Calculated properties

With PBEsol, we obtain for ScPS2Se2 (P1) a theoretical E_g^dir of 0.842 eV.
Calculations on stillwellite-type PbBPO5 (at 6 gigapascals) with vdW-DF2 yield a theoretical E_g^dir of 4.940 eV.
With HSE06, we obtain for Th3P4-type Hf3N4 (+1.5% (110) biaxial strain) a theoretical E_g^dir of 1.897 eV, a strain energy E_s of 6.020 meV atom⁻¹ and an average in-plane normal stress (+ tensile, − compressive) of 5.685 GPa. In experiments on unstrained Hf3N4 (I-43d), the band gap is 1.8 eV (at an unstated temperature, by x-ray absorption and emission).
With LDA, we obtain for Ge3SSeTe (Cm) a theoretical E_g^dir of 0.309 eV.